Simulation summary

Compound; Symmetry; System; Theory; Remark; Result; measured
WAsBr; -; 2D slab, in-plane εxx = εyy = +2%; GGA-PBEsol; doubtful; electron affinity 5.09 eV; -
MgI2O6; P3; -1.6% biaxial strain in the (0001) plane; PBE+D3(BJ); -; "lattice constant a 5.498 Å; lattice constant c 4.806 Å; density 4.938 g/cm³; mean distance to the nearest neighbour 1.866 Å; shortest distance from O to its first shell of neighbours 1.837 Å; longest distance from O to its first shell of neighbours 2.070 Å"; -
wurtzite aluminum nitride; P63mc; -; HSEsol; -; theoretical smallest direct gap 5.509 eV; band gap = 6.19 eV (7 K)
ordered Mg0.25Zn0.75O; P3m1; biaxial ε∥ = -1%, (0001) plane; PET-OMat-S+D3(BJ) (machine-learned potential); -; volume 12.0 Å³/atom; -
ordered Cd0.2Hg0.4Zn0.4S; Imm2; biaxial ε∥ = +0.75%, (010) plane; GGA-PBE; -; "hole mass (harmonic mean over directions) 0.211 m_e; energy relative to the unstrained cell 0.666 meV/atom; mean in-plane stress, positive in tension 0.694 GPa"; -
ordered In0.75Al0.25N; P3m1; -; GFN1-xTB (tight binding); -; "shear modulus (Hill average) 30.09 GPa; Young's modulus (Hill average) 80.26 GPa; elastic constant C11 123.6 GPa; elastic constant C12 59.34 GPa; elastic constant C13 55.32 GPa; elastic constant C33 137.1 GPa"; -
gold copper antimonide AuCuSb; Pmm2; biaxial ε∥ = -1.5%, (001) plane; PW91; -; theoretical band gap 0.00 eV; -
ScGaIn2O6; R3; +3.6% shear strain between [11-20] and [0001]; PET-OMat-S+D3(BJ) (machine-learned potential); -; "energy relative to the unstrained cell 3.226 meV/atom; shear stress 2.341 GPa"; -
W2MoS3Se3; -; sheet, +2.4% uniaxial strain in its plane, at right angles to a shortest lattice vector, other dimensions held; GGA-PBE; -; theoretical band gap 1.60 eV; -
BN; P-6m2; -1.5% uniaxial strain along [11-20]; HSE06@PBE; -; theoretical band gap 5.63 eV; unstrained BN (P-6m2): optical gap = 6.04 eV (deep-UV cryogenic micro-photoluminescence of the exciton)
AlInGa4P4As2; Cm; -; PBE+D4; -; theoretical band gap 1.22 eV; -
BiIn2GaO6; R3; -; r²SCAN; -; volume 12.6 Å³/atom; -
Sc2Ni2N3Cl3; P-6m2; -; PW91; -; largest spin moment on one atom 0.961 μB; -
lead hafnium titanium oxide Pb3HfTi2O9; P4/mmm; -; SevenNet-l3i5 (machine-learned potential); without LO-TO splitting; highest zone-center phonon frequency 702 cm-1; -
lithium niobite (LiNbO2); -; biaxial ε∥ = +1%, (0001) plane; MACE-MPA-0 (machine-learned potential); -; "energy relative to the unstrained cell 2.871 meV/atom; mean in-plane stress, positive in tension 4.492 GPa"; -
strontium gallium vanadium oxide Sr2GaVO6; Fm-3m; -; GGA-PBEsol; -; formation energy -2.66 eV/atom; -
intermetallic RuNiAl2; P4/mmm; biaxial ε∥ = +2%, (110) plane; PET-MAD-S 1.6 (machine-learned potential); -; volume 13.0 Å³/atom; -
rock-salt HfN; Fm-3m; -; RPBE; -; "elastic constant C44 114.9 GPa; Poisson's ratio (Hill average) 0.257; longitudinal speed of sound in a polycrystal 5.851 km/s; transverse speed of sound in a polycrystal 3.347 km/s; elastic Debye temperature 484.0 K"; C44 = 150 GPa (295 K, neutron scattering), Poisson's ratio = 0.28 (sound velocity), Debye temperature = 291 K (NaCl type, 298 K, diffraction, X-ray Debye-Waller factors)
aluminum selenide; R-3c; with the lattice vectors of Al2S3; GGA-PBE; -; theoretical band gap 1.58 eV; unstrained Al2Se3 (defect wurtzite, P63mc): band gap = 3.1 eV (300 K)
ordered Sn0.125Ge0.875; Pmm2; biaxial ε∥ = +1.6%, (001) plane; GFN1-xTB (tight binding); -; volume 25.7 Å³/atom; -
AgCuIn2; P4mm; -; PBE+SOC; -; theoretical band gap 0.00 eV; -
ZrNbCN; P4/mmm; uniaxially strained by -0.5% along [001]; r²SCAN; without LO-TO splitting; highest zone-center phonon frequency 573 cm-1; -
HgBiO2; P63/mmc; -; SevenNet-l3i5 (machine-learned potential); -; lowest optical phonon at the zone centre (negative if imaginary) -151.2 cm⁻¹; -
Zr3Si3N8; R3; biaxial ε∥ = +1.2%, (0001) plane; HSE06@PBE; -; theoretical smallest direct gap 3.788 eV; -